1. GeSc2Te4 (I-4m2): LDA calculated density 5.853 g/cc, ⟨dNN⟩ 2.861 Å, lattice parameter a 5.776 Å, lattice parameter c 11.44 Å, average distance from the Sc site to its 6 nearest neighbors 2.878 Å
2. w-BN (P63mc): PBE calculated min. direct gap 8.240 eV [lab value: BN (hexagonal (layered), P63/mmc): smallest direct gap = 6.42 eV (film, 300 K, photocurrent excitation spectroscopy)]
3. natrite (disodium carbonate), -1.2% (001) biaxial strain: PBE (remark: without LO-TO splitting) highest Γ-point phonon frequency 1414 cm^-1 [lab value: Na2CO3 (C2/m): highest zone-centre phonon = 1425 cm⁻¹ (film, 80 K, infrared absorption)]
4. Pb2SSe (R-3m), +1.5% biaxial strain in the (0001) plane: GW (G0W0@PBEsol) calculated min. direct gap 0.852 eV [lab value: unstrained PbS0.5Se0.5 (alloy, Fm-3m): band gap = 0.33 eV (300 K)]
5. Hf₅NiSn₃ (P6₃/mcm, no. 193): PBE E_form -0.42 eV/atom
6. cubic SrZrO3 (Pm-3m): PBEsol calculated min. direct gap 3.565 eV
7. α-quartz GeO2 (P3221), +2% biaxial strain in the (10-10) plane: PET-OMat-S (machine-learned potential) atomic volume 14.8 A^3/atom [lab value: unstrained GeO2 (P3121): volume = 13.54 Å³/atom (298 K, diffraction)]
8. Pb2AsVO6 (P4/mmm): r2SCAN (remark: doubtful: it includes the strain energy of another functional's geometry) E_form -1.57 eV/atom
9. GeSi₁₅ (Amm2, no. 38), +1.5% (010) biaxial strain: CHGNet 0.3.0 (machine-learned potential) E_strained − E_unstrained 2.762 meV atom⁻¹, direction-averaged in-plane stress σip (positive for tension) 1.374 GPa
10. CuGaSTe (I2₁2₁2₁, no. 24), -2.4% (010) biaxial strain: PBEsol calculated band gap 0.21 eV
11. NbP (I41md), +1.5% biaxial strain in the (001) plane: PBE (remark: without LO-TO splitting) highest Γ-point phonon frequency 377 cm^-1 [lab value: unstrained NbP (non-centrosymmetric body-centred tetragonal (NbAs type), I41md): highest zone-centre phonon = 389.2 cm⁻¹ (single crystal, 300 K, polarized micro-Raman)]
12. MnCr2O4 (F-43m): rigid-ion Morse (force field) atomic volume 11.0 A^3/atom [lab value: MnCr2O4 (Fd-3m): volume = 10.72 Å³/atom (diffraction)]
13. Co₅Ag₆Cu (P3m1, no. 156), -3.6% (101̄0) biaxial strain: PBE (remark: doubtful) E_strained − E_unstrained 26.83 meV atom⁻¹
14. WC-type NbN (P-6m2), -0.75% biaxial strain in the (11-20) plane: PBE average DOS within approximately ±0.2 eV of the Fermi level 0.116 states/eV per atom, E_strained − E_unstrained 2.868 meV atom⁻¹, direction-averaged in-plane stress σip (positive for tension) -5.522 GPa
15. MgCd₃O₄ (P3m1, no. 156), uniaxial ε_[0001] = +1%, ε⊥ = 0: LDA E_strained − E_unstrained 0.662 meV atom⁻¹, stress along the uniaxial loading direction (positive for tension) 1.721 GPa
16. InGaSeTe (P4/mmm, no. 123): PBE lattice parameter a 4.282 Å, lattice parameter c 5.797 Å, calculated density 6.109 g/cc, ⟨dNN⟩ 2.898 Å
17. cubic PbZrO3 (Pm-3m): PBE CBM effective mass 0.27 mₑ
18. Ta₂SbAsS₁₀ (Pm, no. 6), under an applied pressure of 10 GPa: r2SCAN+D3(BJ)-ATM calculated band gap 0.00 eV
19. GeSiC2 (P3m1): HSE06@PBE calculated band gap 3.17 eV
20. Mg₂AlNbO₆ (R3, no. 146), ordering with R3 symmetry, 46% of pairs unlike: PET-OMat-S (machine-learned potential) atomic volume 10.6 A^3/atom
21. GeSi₃ (P2/m, no. 10), +1.6% (001) biaxial strain: PET-MAD-S 1.6 (machine-learned potential) (remark: without LO-TO splitting) highest Γ-point phonon frequency 485 cm^-1 [lab value: Si0.75Ge0.25 (diamond-type random alloy, Fd-3m): highest zone-centre phonon = 502 cm⁻¹ (film, 300 K, Raman scattering)]
22. PbCdGeSe₄ (I4̄, no. 82): PET-MAD-S 1.6 (machine-learned potential) E_form -0.47 eV/atom
23. Mn₃Au₃O₈ (R32, no. 155): PBE (remark: doubtful) atomic volume 13.0 A^3/atom
24. TiAgAl (P3m1, no. 156): MACE-MPA-0 (machine-learned potential) atomic volume 17.1 A^3/atom